Ge₃Se₂ (P3̄m1, no. 164) / r2SCAN+rVV10 / cell volume per atom 24.7 Å³/atom
Ga₅P₃Se₃ (Pc, no. 7) / r2SCAN+rVV10 / cell volume per atom 22.1 Å³/atom
Ge₂SiO₆ (P4₂/mnm, no. 136) / HSE / cell volume per atom 8.7 Å³/atom
TlCuVO₄ (Pna2₁, no. 33) / r2SCAN+U / cell volume per atom 16.0 Å³/atom
AgAuZn2 (P4/mmm) / r²SCAN / cell volume per atom 15.6 Å³/atom [measured: AgAuZn2 (Fm-3m): volume = 15.60 Å³/atom (diffraction)]
V₂Mn₃Fe₄Si₃ (P3̄m1, no. 164) / r²SCAN / cell volume per atom 10.8 Å³/atom
TlBi2 (P6/mmm) / r2SCAN+rVV10 / cell volume per atom 31.2 Å³/atom
PrY₄PtAu₄Ga₃₀ (P4/m, no. 83) / r²SCAN / cell volume per atom 19.1 Å³/atom
ScSbS3 (P21/m) / r2SCAN+rVV10 / cell volume per atom 23.2 Å³/atom
InSb3O6 (P21/c) / r2SCAN+rVV10 / cell volume per atom 16.0 Å³/atom
CaMnSb₃ (Pbcm, no. 57) / r²SCAN / cell volume per atom 25.8 Å³/atom
ThVO₃ (Pnma, no. 62) / r2SCAN+U / cell volume per atom 12.7 Å³/atom
Be₇C₂N₂ (P4̄m2, no. 115) / r²SCAN / cell volume per atom 6.8 Å³/atom
RhTa₅O₁₀F₈ (P1̄, no. 2) / r2SCAN+rVV10 / cell volume per atom 13.5 Å³/atom
LaB3O6 (P63) / r²SCAN / cell volume per atom 9.1 Å³/atom [measured: LaB3O6 (C2/c): volume = 10.60 Å³/atom (diffraction)]
WSCl₂ (C2/m, no. 12) / r2SCAN+U+rVV10 / cell volume per atom 23.9 Å³/atom
TlBi (I4₁/amd, no. 141) / r2SCAN+rVV10 / cell volume per atom 30.6 Å³/atom
AgNbO3 (Pmc21) / MS2 / cell volume per atom 12.2 Å³/atom [measured: AgNbO3 (Pbcm): volume = 12.15 Å³/atom (292 K, diffraction)]
zinc-blende GeC (F-43m), no spin / r²SCAN / cell volume per atom 12.0 Å³/atom
Na₃TlF₆ (P31c, no. 159) / r2SCAN+rVV10 / cell volume per atom 14.1 Å³/atom
BeB2CN4 (Pmn21) / r²SCAN / cell volume per atom 6.0 Å³/atom
PbSc₂Se₄ (R3̄m, no. 166) / vdW-DF3-opt2 / cell volume per atom 25.4 Å³/atom
gamma2-Mn₅Al₈ (R3m, no. 160) / r²SCAN / cell volume per atom 14.3 Å³/atom
Mn₃Al₂Si₄ (C2, no. 5) / r²SCAN / cell volume per atom 11.9 Å³/atom